First-principles data

According to OFR2, Ba2CrNbSO5 [I4mm] (remark: not the ground state) has a maximum spin magnetic moment on a single atom of 2.727 μ_B. According to rev-vdW-DF2, AgAsCuO4 [I-4] (sheared by +3% between the [100] and [001] axes) has a maximum spin magnetic moment on a single atom of 0.535 μ_B. At the DFT-PBEsol level, Au2GaMn [Fm-3m] shows a maximum spin magnetic moment on a single atom of 3.853 μ_B. According to DFT-r2SCAN, CuFe2IO6 [R3] has a maximum spin magnetic moment on a single atom of 3.856 μ_B. According to DFT-PBEsol, FeKLa2O6 [R-3] has a maximum spin magnetic moment on a single atom of 2.187 μ_B. Experiment gives unstrained BiFeO3 (R3c) an ordered moment of 3.8 μB (for Fe, approximate). According to MS-B86bl, rhombohedral BiFeO3 [R3c] (biaxially strained by -2% in the (10-10) plane) has a maximum spin magnetic moment on a single atom of 3.890 μ_B. According to DFT (LDA), CrO2Sn [P6_3/mmc] (+1.5% (11-20) biaxial strain, out-of-plane dimension fixed) has a maximum spin magnetic moment on a single atom of 3.053 μ_B. At the DFT-r2SCAN level, CuGe3NiO8 [Cm] (biaxially strained by -2.25% in the (100) plane) shows a maximum spin magnetic moment on a single atom of 1.673 μ_B and an average in-plane normal stress (+ tensile, − compressive) of -10.57 GPa. According to DFT (LDA), Rb2CrH5 [P4/mmm] (remark: not the ground state) has a maximum spin magnetic moment on a single atom of 2.695 μ_B. According to BLYP+U, CaFeOTe [P21/m] (on the lattice of CaFeOSe) has a maximum spin magnetic moment on a single atom of 3.612 μ_B. According to DFT-HSE06, Mo2S3Te3Zr [P3m1] (fixed Hf2ZrS3Te3 cell) has a maximum spin magnetic moment on a single atom of 2.199 μ_B. According to r2SCAN+D3(BJ), AlAs4GaInV [Pm] (+2.4% axial strain in the [100] direction) has a maximum spin magnetic moment on a single atom of 1.919 μ_B, an E_strain of 3.656 meV/atom and an applied uniaxial stress (σ > 0 for tension) of 2.056 GPa. In the lab, Rb2MnCl4 (I4/mmm) shows an ordered moment of 4.4 μB (tetragonal, for Mn, 4.2 K). At the HISS level, Rb2MnCl4 [I4/mmm] shows a maximum spin magnetic moment on a single atom of 4.624 μ_B. At the DFT-r2SCAN level, F6MnPt [R-3] shows a maximum spin magnetic moment on a single atom of 4.252 μ_B. According to MS-B86bl, BaCo2F6 [P-31m] has a maximum spin magnetic moment on a single atom of 2.759 μ_B. As measured, C2CuN2S2 (triclinic chain structure, P-1) has an ordered moment of 0.3 μB (for Cu, 1.4 K, powder neutron diffraction). According to HSE12s, C2CuN2S2 [P2_1/c] has a maximum spin magnetic moment on a single atom of 0.703 μ_B.